TiNiSi-type NiMnSi
functional: DFT-r2SCAN
ΔE_f: -0.53 eV per atom

orthorhombic CoFeY (Imma, No. 74)
functional: DFT-r2SCAN
maximum local moment m_max: 2.71 μ_B
magnetisation μ_0M: 0.75 T
abs(P(E_F)): 40 %

trigonal V6Nb8K8O39 (P-3m1, No. 164)
functional: r2SCAN+rVV10
atomic volume: 14.7 Å³/atom

Mn3NiPt2Sb3 (Imm2)
functional: DFT-r2SCAN
atomic volume: 19.0 Å³/atom

orthorhombic Rh3Y2Ge5 (Ibam, No. 72)
functional: DFT-r2SCAN
ΔE_f: -0.84 eV per atom

hexagonal AuKTe (P63/mmc, No. 194)
functional: r2SCAN+rVV10
G: 18 GPa
modulus of elasticity: 47 GPa

rhombohedral WFeMg2O6 (R32, No. 155)
functional: r2SCAN+U
remark: the magnetic order is undecided
magnetic moment per atom: 0.40 Bohr magnetons per atom

monoclinic Sn2CrKO6 (P2/m, No. 10), pH: 7
functional: a Pourbaix diagram (r2SCAN+U, with tabulated energies of ions and oxides)
thermodynamic driving force for aqueous decomposition at pH 7 and a potential of 1.23 V: 0.25 eV per atom
fraction of atoms, not counting oxygen and hydrogen, that pass into solution or the gas phase at pH 7 and a potential of 1.23 V: 50 %
volume of O-bearing solid corrosion products normalized to the volume of material consumed (pH 7, 1.23 V): 0.5

orthorhombic CZGeS
functional: DFT-PBE
crystallographic density D_x: 4.27 g/cm^3
energy above the convex hull of competing phases: 4 meV atom⁻¹
cohesion energy: 3.47 eV per atom
expt.: density = 4.35 g/cm³ (orthorhombic)

rhombohedral NbBiBa2O6 (R-3, No. 148)
functional: r2SCAN+rVV10
magnetic moment per atom: 0.00 Bohr magnetons per atom

rhombohedral LaRbS2 (R-3m, No. 166)
functional: r2SCAN+rVV10
magnetic moment per atom: 0.00 Bohr magnetons per atom

rhombohedral AuCoCl3 (R-3c, No. 167)
functional: DFT-r2SCAN
calculated VBM–CBM gap: 1.19 eV